[r2SCAN+U] trigonal Sr₃Ti₂ReO₉ (P3̄m1, no. 164): V/N = 12.2 Å3/atom
[DFT (r2SCAN)] trigonal FeInSn₂ (P3̄m1, no. 164), no spin: V/N = 21.5 Å3/atom
[DFT (r2SCAN)] orthorhombic Cd₂Sb₂O₇ (cadmium pyroantimonate) (Imma, no. 74): V/N = 12.5 Å3/atom
[DFT (r2SCAN)] trigonal GdV (P3̄m1, no. 164): V/N = 25.4 Å3/atom
[r2SCAN+rVV10] ZnCO3·5H2O (P1): V/N = 8.2 Å3/atom
[r2SCAN+rVV10] monoclinic CuRuO₅ (C2/c, no. 15): V/N = 13.6 Å3/atom
[DFT (r2SCAN)] orthorhombic CrCoSi (Pnma, no. 62): V/N = 12.0 Å3/atom
[r2SCAN+U] monoclinic ZnFeInO₄ (P2₁/m, no. 11): V/N = 11.9 Å3/atom
[LAK] monoclinic ZnSi₃P₂ (C2, no. 5): V/N = 19.8 Å3/atom
[r2SCAN+rVV10] monoclinic AgAsSe₃ (P2₁, no. 4): V/N = 25.2 Å3/atom
[DFT (r2SCAN)] SrSc2O4 (Cmcm), no spin: V/N = 12.6 Å3/atom
[r2SCAN+rVV10] monoclinic AsTeO₄Br (P2₁, no. 4): V/N = 16.7 Å3/atom
[DFT (r2SCAN)] trigonal Al₄O₅ (P3̄, no. 147): V/N = 9.3 Å3/atom
[DFT (r2SCAN)] tetragonal VCu (P4/mmm, no. 123): V/N = 12.7 Å3/atom
[DFT (r2SCAN)] monoclinic BaSnMoO₆ (Pc, no. 7): V/N = 15.6 Å3/atom
[r2SCAN+rVV10] Mn2PdBi2 (F-43m): V/N = 22.7 Å3/atom
[r2SCAN+U+rVV10] triclinic Fe₂(SO₄)₂(OH)₂·7H₂O (P1, no. 1): V/N = 8.9 Å3/atom [experimental value: Fe2H16S2O17 (P-1): volume 9.30 Å³/atom (diffraction)]
[r2SCAN+U] tetragonal BaMoO₃ (P4/mmm, no. 123): V/N = 13.6 Å3/atom
[DFT (r2SCAN)] Bi2HgO6 (P42/mnm): V/N = 14.2 Å3/atom
[DFT (r2SCAN)] monoclinic Cu₄HfO₄ (P2₁, no. 4): V/N = 12.0 Å3/atom
[DFT (r2SCAN)] trigonal In₂WN₂ (P3̄m1, no. 164): V/N = 15.9 Å3/atom
[DFT (r2SCAN)] monoclinic YZnGaO₄ (C2/m, no. 12): V/N = 12.2 Å3/atom
[r2SCAN+rVV10] monoclinic YSbSe₄ (P2₁/m, no. 11): V/N = 26.2 Å3/atom
[DFT (r2SCAN)] Ca2Cu5N3 (Cmmm): V/N = 16.8 Å3/atom
[DFT (r2SCAN)] monoclinic Cu₂Be₂O₅ (C2, no. 5): V/N = 9.3 Å3/atom
[DFT (r2SCAN)] orthorhombic MoFeGe (Pnma, no. 62): V/N = 14.0 Å3/atom
[DFT (r2SCAN)] tetragonal TaV₄B₄ (I4/mmm, no. 139): V/N = 10.3 Å3/atom
[r2SCAN+rVV10] monoclinic Sc₃Si₄Bi₃ (P2₁/m, no. 11): V/N = 22.8 Å3/atom
[r2SCAN+rVV10] triclinic HgThMoSe₆ (P1, no. 1): V/N = 27.0 Å3/atom
[DFT (r2SCAN)] tetragonal Co₃Ga₂ (I4/mmm, no. 139): V/N = 11.7 Å3/atom
[DFT (r2SCAN)] orthorhombic FeNi₂Ge₃ (Pnma, no. 62): V/N = 13.4 Å3/atom
[r2SCAN+rVV10] tetragonal AlC (P4₂/mnm, no. 136): V/N = 11.5 Å3/atom